Within HSE06+D3, GaAgGeTe$_4$ [I$\bar{4}$] is found to have a calculated smallest direct gap of 1.69 eV, a mass per unit volume of 6.17 g cm⁻³ and a formation energy ΔE$_{cp}$ relative to the most competing phases of -5 meV/atom. Within r²SCAN, CdKRbBr$_4$ [Cmcm] is found to have a mass per unit volume of 3.23 g cm⁻³ and an energy of cohesion of 2.71 eV atom⁻¹. Within r²SCAN, Tc$_2$NiO$_8$ [P$\bar{3}$] (remark: the magnetic order is undecided) is found to have a net magnetization of 0.2 μ_B/atom. Cs$_2$TeO$_3$ (cesium tellurite) [P31m] was studied in r²SCAN, where its high-frequency dielectric constant ε$_∞$ (r2SCAN) equals 3.00. Within PBEsol, ThCaF$_6$ [Pmma] is found to have a net magnetization of 0.0 μ_B/atom. Nb5Te4 [I4/m] was studied in r²SCAN, where its volume per atom equals 22 Å3/atom. When it is measured, the volume is 21.63 Å³/atom (diffraction). Within r2SCAN+rVV10 with independent particles and HSE06's gap, where absorption reaches 1 per μm, BaCu2ThSe4 [C2/m] (gap: HSE06, wavelength: 589, thickness: 500) (remark: by direct transitions alone, 0.55 eV above the indirect gap) is found to have a photon energy at which the absorption coefficient reaches 1 μm⁻¹ of 2.07 eV. Mn2TiTcO6 [P-1] was studied in r2SCAN+U, where its volume per atom equals 11 Å3/atom.